Calculated properties

optPBE-vdW gives CoAs₂O₆ [P-31m] a magnetic moment of 0.33 μ_B/atom.
vdW-DF-cx predicts that Mn₃Pd₇ [C2/m] (FM) has a magnetic moment of 1.34 μ_B/atom.
GGA-PBEsol gives Co₃AsO₈ [R-3m] (10 GPa) (remark: doubtful: a reported test of magnetic order or of stability may not show what is said of it) a magnetic moment of 0.17 μ_B/atom.
GGA-PBEsol predicts that Cu₂NiSnO₄ [P2/m] (FM configuration) has a magnetic moment of 0.25 μ_B/atom.
r²SCAN predicts that AuCo₅Sn₆ [P-3m1] has a magnetic moment of 0.38 μ_B/atom.
LDA gives Cs₂CuMnI₅Cl [Fmm2] (FM configuration) a magnetic moment of 0.40 μ_B/atom.
GGA-PBEsol predicts that Ir2Co8CuNi [C2] has a magnetic moment of 1.20 μ_B/atom.
WC gives MnAu₂Ag₆ [P-1] (+1% [100] uniaxial strain) a magnetic moment of 0.47 μ_B/atom.
r²SCAN gives CrTa₄NbSi₆ [P2/m] a magnetic moment of 0.22 μ_B/atom.
GGA-PBEsol predicts that Hf₄Fe₄Cu₂Rh₂AlIn₃ [Fmm2] ((001) in-plane biaxial strain of +0.5%) has a magnetic moment of 0.00 μ_B/atom.
OFR2 predicts that MnPd7 [R-3m] has a magnetic moment of 0.00 μ_B/atom.
GGA-PBEsol predicts that Co₂AlSn [P4/mmm] (P4/mmm-type order, 33% pairs of dissimilar atoms) has a magnetic moment of 0.31 μ_B/atom.
TM gives Au₃Ni₄ [C2/m] ((010)-layered antiferromagnetic order) a magnetic moment of 0.00 μ_B/atom.
GGA-PBEsol predicts that FePt₅ [Cmmm] ((010)-layered antiferromagnetic order) has a magnetic moment of 0.00 μ_B/atom.
r²SCAN predicts that full-Heusler MnIr₂Si has a magnetic moment of 1.25 μ_B/atom.
LDA gives FeCoAl [P3m1] a magnetic moment of 0.71 μ_B/atom.
r²SCAN predicts that V₄Pd₄AgAu₃ [C2] ((001) in-plane biaxial strain of -1%) has a magnetic moment of 0.54 μ_B/atom.
GGA-PBEsol gives Ru₂CoPtNi₂ [P4mm] a magnetic moment of 0.19 μ_B/atom.
r2SCAN+rVV10 gives Mn₂Cr₃AlS₈ [R-3m] a magnetic moment of 0.07 μ_B/atom.
HLE16 predicts that cupric molybdate (CuMoO₄) [Cmcm] has a magnetic moment of 0.17 μ_B/atom.
HLE17 gives Mn₃N [P6₃22] ((10-10) in-plane biaxial strain of +1.6%) a magnetic moment of 2.54 μ_B/atom.
PBEsol+SOC predicts that NbCo [R-3m] has a magnetic moment of 0.46 μ_B/atom.
GGA-PBEsol gives Li₅CoSeO₂ [P4/mmm] a magnetic moment of 0.22 μ_B/atom.
BEEF-vdW gives D019 Fe₃Ge a magnetic moment of 1.64 μ_B/atom. Measurements on it find a net moment of 1.64 μB/atom (give or take 0.09, at 5 K, by vibrating-sample magnetometry, on a polycrystal).